First-principles data

At the PBEsol level, ZrTi3Co2Ge2 (space group Pm) shows a volume of 15.1 Å³ per atom.

At the SOGGA level, a mercury atom occupying a zinc lattice site in Ga2ZnTi5 (space group C2/m, monoclinic) (1 in 4) shows a density of states within about 0.4 eV of the Fermi level of 1.007 states/eV per atom.

At the PBEsol level, ZnMgS2 (space group Pnma, orthorhombic) shows a volume of 19.7 Å³ per atom.

At the HSE06 level, ferroelectric LiTaO3 (space group R3c) shows a theoretical widest gap near the Fermi level of 5.296 eV and a theoretical gap between filled and empty levels of 5.296 eV. Experiment gives it a band gap of 4.8 eV (powder, UV-vis diffuse reflectance).

According to optB88-vdW, a neutral Se vacancy (site 5 of 5) in Nb2Se9 (space group C2/c) (44-atom cell, Se-rich) (remark: doubtful: it includes the strain energy of another functional's geometry) has a formation energy of 0.88 eV.

At the PBEsol level, the (001) face of Sn4Zn (space group Ccce, orthorhombic) (9.8 Å film) (remark: doubtful) shows a density of states within about 0.2 eV of the Fermi level of 0.333 states/eV per atom.

At the PBEsol level, V2Ca2O7 (space group C2/m, monoclinic) shows a mean electronic relative permittivity of 3.772 and a long-wavelength refractive index (mean over directions) of 1.942.

According to r2SCAN, Ra2TeH2 (space group I4/mmm) has a bulk modulus of 30 GPa.